Computed values

formula	space group	case	method	result	experimental value
fct CoPt	-	-2.4% uniaxial strain parallel to [110]	BEEF-vdW	DOS near EF (about ±0.2 eV) 1.094 states/eV per atom; average Fermi velocity 3.842 10⁵ m/s; spin polarisation near the Fermi level -65.73 %; highest spin magnetic moment among all atomic sites 1.930 Bohr magnetons; total energy per atom referenced to zero strain 4.225 meV/atom; axial stress under uniaxial loading (tensile positive) -4.181 GPa	CoPt (P4/mmm): ordered moment = 1.7 μB (for Co, on a powder)
zinc-blende ZnO	-	-	PBEsol on HSE06 bands with spin–orbit coupling	orientation-averaged electron mobility at 300 K 401.6 cm2/V·s; electron mobility μn (avg. in strained plane, T = 300 K) 401.6 cm2/V·s; electron mobility perpendicular to the strained plane at 300 K 401.6 cm2/V·s	ZnO (adamantine, P63mc): electron mobility = 200 cm²/(V s) (300 K, Hall mobility)
AgGa2PSe2	I-4m2	-	DFT (PBEsol)	atomic volume 22.8 Å³ per atom	-
KInS2	I-4m2	-	DFT (PBEsol)	incompressibility 34 GPa	-
HfNbW2N4	P3m1	-	RPA@r2SCAN	E_f -0.66 eV/atom	-
Fr2NaGaF6	Fm-3m	-	hybrid DFT (HSE06)	calculated energy band gap 7.75 eV	-
CsHg2GaSe4	I222	-	DFT (r2SCAN)	lowest q = 0 optical phonon frequency ν_opt (minus sign if imaginary) 19.82 cm⁻¹; direction-averaged optical dielectric constant 5.230; polarization-averaged long-wavelength refractive index 2.287	-
FrCsPb2F6	Fm-3m	-2.4% isotropic strain within the (111) plane	hybrid DFT (HSE06)	atomic volume 22.8 Å³ per atom	-